compound & symmetry & case & functional & remark & result & expt. \\
\hline
RbCr$_{2}$F$_{6}$ & #10 & - & r2SCAN+U & - & density 3.83 g cm⁻³; ΔE vs. competing phases 57 meV per atom & - \\
LiVO$_{2}$F$_{2}$ & #4 & - & r2SCAN+U & - & E$_{form}$ -2.7 eV per atom & - \\
NbCo$_{2}$Si$_{2}$ & #139 & - & PBE & - & V/N 13 Å³ per atom & - \\
Ba$_{3}$Mg$_{2}$Sb$_{2}$Te$_{2}$ & #166 & - & HSE06 & - & E$_{form}$ -1.4 eV per atom & - \\
Cs2ZrO3 & Cmcm & - & r2SCAN & - & density 5.15 g cm⁻³; ΔE vs. competing phases -70 meV per atom; cohesive energy per atom 5.26 eV per atom & density 5.2 g/cm³ (orthorhombic, theoretical (X-ray) density) \\
RuBr$_{2}$F$_{2}$ & #65 & - & HSE06 & - & theoretical band gap 2.3 eV & - \\
Y$_{4}$Ni$_{4}$Si$_{7}$ & #63 & - & r2SCAN & - & E$_{form}$ -0.9 eV per atom & - \\
GeSeS & #6 & gap: HSE06, wavelength: 589, thickness: 500 & r2SCAN+D4 with independent particles and HSE06's gap & - & independent-particle electronic dielectric constant 6.26 & - \\
Au1 Ba2 N1 & P6$_3$/mmc & - & r2SCAN+rVV10 & - & V/N 28 Å³ per atom & - \\
SrCdSb2 & P21/m & - & HSE06 & - & theoretical band gap 0.0 eV & - \\
calcite CaCO$_{3}$ & #167 & - & HSE06 & - & magnetic moment 0.0 μ_B/atom & - \\
LaRu$_{2}$B$_{2}$ & #70 & - & r2SCAN & - & B-p PDOS at E$_{F}$ 0.072 per eV per atom of any kind & - \\
Cu$_{2}$MgO$_{4}$ & #12 & - & r2SCAN+rVV10 & - & largest site-resolved magnetic moment 1.00 μ_B; μ$_{0M}$ 0.00 T; lowest energy among non-FM spin configurations, referenced to FM -10 meV per magnetic atom & - \\
ReF$_{4}$ & #12 & - & r2SCAN & - & theoretical band gap 2.0 eV & - \\
RbClF$_{2}$ & #123 & - & r2SCAN+rVV10 & - & density 3.10 g cm⁻³; ΔE vs. competing phases 10 meV per atom; cohesive energy per atom 2.82 eV per atom & - \\
LaNiGe2 & Cmcm & - & r2SCAN & - & E$_{form}$ -0.8 eV per atom & - \\
LiRuZn$_{2}$ & #225 & - & r2SCAN & - & density 7.52 g cm⁻³; cohesive energy per atom 2.82 eV per atom; DOS at the Fermi level 0.41 per eV per atom & - \\
UPS & Imma & - & r2SCAN & the magnetic order is undecided & magnetic moment 0.9 μ_B/atom & UPS (P4/nmm): saturation moment per atom 0.3433 μB (single crystal, 20 K, vibrating-sample magnetometry) \\
Cu$_{2}$In$_{2}$SiS$_{6}$ & #9 & - & r2SCANh & - & E$_{form}$ -0.7 eV per atom & - \\
ZrCuAs & #194 & - & r2SCAN & - & magnetic moment 0.0 μ_B/atom & - \\
CuIn$_{5}$Te$_{8}$ & #5 & - & r2SCAN+rVV10 & - & E$_{form}$ -0.4 eV per atom & - \\
Mo9H & I-4m2 & - & r2SCAN & - & shear modulus μ 116 GPa; Young modulus 304 GPa & - \\
KLi$_{2}$F$_{3}$ & #36 & - & DD-r2SCANH & - & theoretical band gap 13.2 eV & - \\
LiRh2OsO6 & Pmn21 & - & r2SCAN & - & E$_{form}$ -1.2 eV per atom & - \\
O3-LiVO$_{2}$ & - & double counting: following, kelvin: 600 & PBEsol+DMFT at 600 K, paramagnetic & - & paramagnetic DFT+DMFT gap 0.5 eV; largest screened local moment along one axis from paramagnetic DMFT 1.9 μ_B; maximum DMFT instantaneous local moment √⟨m_z²⟩ 2.13 μ_B & - \\
fluorite-type ScH2 & Fm-3m & - & r2SCAN & - & magnetic moment 0.0 μ_B/atom & - \\
AgCuFe$_{2}$Te$_{4}$ & #23 & - & r2SCAN & - & theoretical E$_{g}$ (direct) 0.35 eV & - \\
Cs$_{2}$CoCl$_{6}$ & #225 & - & r2SCAN+U & - & E$_{form}$ -1.3 eV per atom & - \\
ZrPd$_{2}$Zn & #194 & spin-unpolarized & r2SCAN & - & V/N 17 Å³ per atom & - \\
ferroelectric NaNO$_{2}$ & - & - & r2SCANh & - & theoretical band gap 3.9 eV & optical gap 3.14 eV (293.15 K, optical absorption edge) \\
Tl$_{4}$Pb$_{3}$Te$_{2}$Se$_{3}$ & #166 & - & r2SCAN+rVV10 & - & incompressibility 29 GPa & - \\
CsMnNbSe4 & I-4 & - & r2SCAN & - & density 4.17 g cm⁻³; ΔE vs. competing phases 28 meV per atom; cohesive energy per atom 4.00 eV per atom & - \\